Calculated properties

Within DFT-LDA, ordered SnS$_{0.5}$Se$_{0.5}$ [No. 31] is found to have an average volume per atom of 24.5 Å^3/atom.

VSn$_2$ [No. 70] was studied in DFT (PBEsol), where its average volume per atom equals 19.6 Å^3/atom. As measured, it has a volume of 20.24 Å³/atom (diffraction).

Fe2Tl2F7 [Imma] was studied in PBE+U, where its average volume per atom equals 16.4 Å^3/atom.

Ti3CoPd2Ge3 [Amm2] (+1% uniaxial strain along [001]) was studied in DFT (PBE), where its average volume per atom equals 15.2 Å^3/atom.

Within SevenNet-0 (machine-learned potential), ordered Ge$_{0.75}$Si$_{0.25}$ [No. 160] ((11$\bar{2}$0) in-plane biaxial strain of -2.4%) is found to have an average volume per atom of 22.1 Å^3/atom.

CuBiPCl [No. 156] was studied in PET-MAD-S 1.6+D3(BJ) (machine-learned potential), where its average volume per atom equals 25.5 Å^3/atom.

ZrTiO4 [P21/m] (at 3 GPa) was studied in r2SCAN meta-GGA (remark: doubtful: the cell's symmetry or starting geometry may have kept it from a lower structure), where its average volume per atom equals 10.9 Å^3/atom.

Within DFT (PBEsol), KNaH2O2 [Pm] is found to have an average volume per atom of 13.2 Å^3/atom.

TiSi$_2$C$_3$ [No. 156] (external pressure of 15 GPa) was studied in DFT (PBEsol), where its average volume per atom equals 9.9 Å^3/atom.

Within MACE-MPA-0+D3(BJ) (machine-learned potential), Y$_3$Si$_6$N$_{11}$ [No. 100] (uniaxial strain ε = +2% along [001]) is found to have an average volume per atom of 11.9 Å^3/atom.

K$_4$Na$_2$Co$_2$O$_5$ [No. 136] was studied in PBE+U, where its average volume per atom equals 19.3 Å^3/atom.

MnNi [No. 38] was studied in PET-OMat-S (machine-learned potential), where its average volume per atom equals 10.8 Å^3/atom. As measured, MnNi (P4/mmm) has a volume of 11.89 Å³/atom (diffraction).